Calculated properties

| formula | symmetry | theory | volume [Å³ per atom] | experimental value |
|---|---|---|---|---|
| Ti3ZrO8 | Cm, No. 8 | SevenNet-0+D3(BJ) (machine-learned potential) | 12.4 | - |
| rock-salt lead selenide | - | GGA-PBE | 30.0 | volume 28.71 Å³/atom (diffraction) |
| Pb3Se2Te | I4/mmm, No. 139 | GGA-PBEsol | 30.2 | - |
| TiHf3Si2Ge2 | Fmmm, No. 69 | GGA-PBEsol | 17.0 | - |